Rb$_{2}$VCl$_{4}$F$_{2}$ (space group #12) was studied in r²SCAN+U+rVV10, where its average volume per atom equals 24.3 A^3/atom. Within DFT-r2SCAN, Y$_{3}$Mg$_{3}$PdPt$_{2}$ (space group #189) is found to have an average volume per atom of 21.3 A^3/atom. Within DFT-r2SCAN, SrHfCu$_{4}$Al$_{2}$ (space group #187) is found to have an average volume per atom of 17.7 A^3/atom. Within DFT-r2SCAN, NiPtAg$_{2}$ (space group #99) is found to have an average volume per atom of 15.1 A^3/atom. Within r²SCAN+rVV10, ScZnNaCl6 (space group No. 163) is found to have an average volume per atom of 23.2 A^3/atom. Within r²SCAN+rVV10, BaAuVTe$_{3}$ (space group #11) is found to have an average volume per atom of 29.5 A^3/atom. Within r²SCAN+rVV10, Tl$_{3}$PaSn$_{2}$S$_{6}$ (space group #12) is found to have an average volume per atom of 26.8 A^3/atom. C$_{3}$H$_{5}$N$_{9}$ (space group #2) was studied in r²SCAN+rVV10, where its average volume per atom equals 9.4 A^3/atom. Experiment gives C3H5N9 (P-1) a volume of 9.92 Å³/atom (150 K, diffraction). Within DFT-r2SCAN, Ti$_{5}$AlTe$_{2}$ (space group #140) is found to have an average volume per atom of 17.7 A^3/atom. Within DFT-r2SCAN, ScCoGa$_{2}$ (space group #63) is found to have an average volume per atom of 15.2 A^3/atom. Within DFT-r2SCAN, Pd$_{2}$Pt$_{3}$In (space group #70) is found to have an average volume per atom of 15.7 A^3/atom. Lu2CoGa3 (space group P-3m1) was studied in DFT-r2SCAN, where its average volume per atom equals 18.0 A^3/atom. Measurements on Lu2CoGa3 (P63/mmc) find a volume of 18.46 Å³/atom (diffraction). Rb$_{4}$Pa$_{3}$NpS$_{12}$ (space group #229) was studied in r²SCAN+rVV10, where its average volume per atom equals 28.5 A^3/atom. BaPdAl (space group #198) was studied in DFT-r2SCAN, where its average volume per atom equals 27.8 A^3/atom. Within r²SCAN+U, Li2NpMo2O10 (space group P-1) is found to have an average volume per atom of 15.0 A^3/atom. KCrP$_{2}$O$_{7}$ (space group #14) was studied in r²SCAN+U, where its average volume per atom equals 13.0 A^3/atom.